Computed values

LiYZr7O16 in F-43m was studied in HSE06, where its formation energy equals -3.42 eV/atom.

Ba3SiTeS4 in Pnma was studied in HSEsol, where its formation energy equals -1.84 eV/atom.

Cs3TaTe5 in P63/m was studied in r2SCAN+rVV10, where its formation energy equals -0.90 eV/atom.

Within r2SCAN, hexagonal Mn2CoKO6 in P63/mcm is found to have a formation energy of -1.93 eV/atom.

tetragonal Li2SiP2 in I-42d was studied in HSE06, where its formation energy equals -0.59 eV/atom.

Within r2SCAN, Be5(BF4)2F8 in C2 is found to have a formation energy of -3.31 eV/atom.

Within r2SCAN+U, SrCoRh2O6 in P312 is found to have a formation energy of -1.53 eV/atom.

Within PBE, hexagonal triiron aluminide (Fe3Al) in P63/mmc is found to have a formation energy of -0.17 eV/atom. Measurements on Fe3Al (Fm-3m) find a formation enthalpy of -78 kJ/mol (assessed experimental data).

tetragonal lithium hexafluorogermanate (Li2GeF6) in P42/mnm was studied in r2SCAN, where its formation energy equals -2.97 eV/atom.

Within PBEsol, tetragonal Co9CeSi4 in I4/mcm is found to have a formation energy of -0.54 eV/atom.

Within r2SCAN+rVV10, KH4BO4 in I-4 is found to have a formation energy of -1.63 eV/atom.

trigonal Mn5Ni4F18 in P321 was studied in r2SCAN+U, where its formation energy equals -2.64 eV/atom.

Within r2SCAN+rVV10, trigonal NbCdBr6 in P312 is found to have a formation energy of -1.00 eV/atom.

Within r2SCAN, hexagonal V2SiB2 in P63/mmc is found to have a formation energy of -0.54 eV/atom.

rhombohedral Al3FeY2 in R-3m was studied in r2SCAN, where its formation energy equals -0.43 eV/atom.

tetragonal Hg3Cs2Te4 in P42/mcm (spin-restricted) was studied in r2SCAN+rVV10, where its formation energy equals -0.59 eV/atom.

Within r2SCAN, Na4Mo5O16 in I4/mmm is found to have a formation energy of -2.14 eV/atom.

CdCrF6 in R-3 was studied in r2SCAN, where its formation energy equals -2.66 eV/atom.

YZrN in R-3m (no spin) was studied in rev-vdW-DF2, where its formation energy equals -1.20 eV/atom.

Within r2SCAN+D4, triclinic NH4PCl4 in P-1 is found to have a formation energy of -0.73 eV/atom.

orthorhombic SnRuEr in Pnma was studied in PBE, where its formation energy equals -0.53 eV/atom.

rhombohedral Th2FeAcO6 in R-3m was studied in r2SCAN+U, where its formation energy equals -3.52 eV/atom.

orthorhombic K3CoO4 in Pmmm was studied in r2SCAN+U, where its formation energy equals -1.17 eV/atom.

Within r2SCAN, NaWN2 in I-42d (no spin) is found to have a formation energy of -0.50 eV/atom.

Within r2SCAN, hexagonal Be3Sr4Si5 in P-6m2 (spin-restricted) is found to have a formation energy of -0.41 eV/atom.

cubic In3NaF6 in Fm-3m was studied in r2SCAN, where its formation energy equals -2.43 eV/atom.

rhombohedral InNaS2 in R-3m was studied in r2SCAN, where its formation energy equals -1.11 eV/atom.

Within HSEsol, monoclinic AlCdSiN3 in Cc is found to have a formation energy of -1.01 eV/atom.

Within r2SCAN+rVV10, orthorhombic gallium monochloride (GaCl) in Cmcm is found to have a formation energy of -0.79 eV/atom.

monoclinic Ga2BeS4 in Pc was studied in r2SCAN, where its formation energy equals -0.94 eV/atom.

Within r2SCAN, tetragonal Sn4AgNa4 in I41/a is found to have a formation energy of -0.20 eV/atom.

orthorhombic SnHf2O6 in Pca21 was studied in r2SCAN, where its formation energy equals -3.13 eV/atom.